First-principles data

Calculations on lead zirconium oxide [R3c, no. 161] with diffusion Monte Carlo on cohesion (with LDA's fixed nodes) yield a DMC cohesive energy of 6.16 eV atom⁻¹.

Calculations on Fe4Ru5Rh3Sn4 [P-43m, no. 215] with DFT (r2SCAN) yield a maximum local magnetic moment of 3.42 Bohr magnetons, a magnetization of 0.92 T, a Fermi-level spin polarization magnitude of 11 % and an energy gain of the FM state over the most stable alternative spin configuration of 188.2 meV per magnetic atom.

With hybrid DFT (HSE06), we obtain for lanthanum orthoborate [R3m, no. 160] a volume per atom of 12.3 Å3/atom. In the lab, LaBO3 (Pnma) shows a volume of 12.52 Å³/atom (diffraction).

Calculations on ZnNi2GeO5 [C2/m, no. 12] with r2SCAN+U yield a maximum local magnetic moment of 1.69 Bohr magnetons, a magnetization of 0.00 T and an energy gain of the FM state over the most stable alternative spin configuration of -49 meV per magnetic atom.

With r2SCAN+rVV10, we obtain for Cu13Sb10 [P-3, no. 147] (no spin) a volume per atom of 20.0 Å3/atom.

With DFT (r2SCAN), we obtain for YB [Cmcm, no. 63] a ΔHf of -0.44 eV atom⁻¹.

Calculations on Ba4Mn2TaSbO11F [Cm, no. 8] with DFT (r2SCAN) yield a volume per atom of 13.8 Å3/atom.

Calculations on CuWF8 [P-1, no. 2] with r2SCAN+rVV10 yield a maximum local magnetic moment of 0.76 Bohr magnetons, a magnetization of 0.00 T and an energy gain of the FM state over the most stable alternative spin configuration of -8 meV per magnetic atom.

With r2SCAN+rVV10, we obtain for Cs2Ba3Bi4 [Pnma, no. 62] a density of 6.21 g/cc, an E_hull (compound itself excluded from the hull) of 11 meV atom⁻¹ and an E_coh of 2.97 eV atom⁻¹.

With r2SCAN+rVV10, we obtain for InSn2Sb [Pmma, no. 51] a shear elastic modulus of 19 GPa and an elastic modulus of 50 GPa.

Calculations on the (110) facet of magnesium aluminum oxide spinel with DFT (r2SCAN) yield a surface formation energy of 2.06 J/m^2. In experiments on MgAl2O4 (spinel, Fd-3m), the mean surface energy is 1.8 J/m² (surface enthalpy, derived indirectly, oxide melt solution calorimetry).

Calculations on AlWO4 [C2/m, no. 12] with r2SCAN+U yield a magnetic moment per atom of 0.00 μ_B/atom.

With r2SCAN+rVV10, we obtain for Ge2TeS6 [C2/c, no. 15] a calculated band gap of 0.92 eV.

With the RPA on formation and cohesion (on r2SCAN's orbitals), we obtain for InTaF6 [R-3, no. 148] a cohesive energy in the random-phase approximation of 4.84 eV atom⁻¹.

With DFT (r2SCAN), we obtain for Sr3YFeN4 [P-6c2, no. 188] a magnetic moment per atom of 0.33 μ_B/atom.

With DFT (r2SCAN), we obtain for HfWRu [I4/mmm, no. 139] a volume per atom of 16.5 Å3/atom.

Calculations on In [Fm-3m] (no spin) with DFT (r2SCAN) yield a ΔHf of 0.00 eV atom⁻¹.

With r2SCAN+rVV10, we obtain for TlFeTe2 [C2/m, no. 12] a magnetic moment per atom of 0.00 μ_B/atom.

With r2SCAN+DMFT at 600 K with a fixed double counting, paramagnetic, we obtain for ZrTiMn3Ni [R3m, no. 160] (double counting: fixed, bands: r2scan, kelvin: 600) a PM-state E_gap (DMFT) of 0.0 eV, a DMFT long-time local moment along one axis in the paramagnetic state, maximum over sites of 1.34 Bohr magnetons and a highest DMFT-calculated instantaneous local moment along the quantization axis of 2.45 Bohr magnetons.

With DFT (r2SCAN), we obtain for ScIn3O6 [R3, no. 146] a magnetic moment per atom of 0.00 μ_B/atom.

Calculations on BeB2O4 [I-42d, no. 122] with DFT (r2SCAN) yield a density of 3.42 g/cc, an E_hull (compound itself excluded from the hull) of 124 meV atom⁻¹ and an E_coh of 6.52 eV atom⁻¹.

Calculations on the (110) facet of Mg3Sb4S9 [C2/m, no. 12] with r2SCAN+rVV10 yield a surface formation energy of 0.48 J/m^2.

With DFT (r2SCAN), we obtain for rubidium polyphosphate [R3m, no. 160] a density of 2.96 g/cc, an E_hull (compound itself excluded from the hull) of 272 meV atom⁻¹ and an E_coh of 4.71 eV atom⁻¹.

Calculations on Nd2Pd3Sb4 [P4/nmm, no. 129] with r2SCAN+rVV10 yield a density of 8.70 g/cc, an E_hull (compound itself excluded from the hull) of 25 meV atom⁻¹ and a total density of states (TDOS) at EF of 0.53 per eV per atom.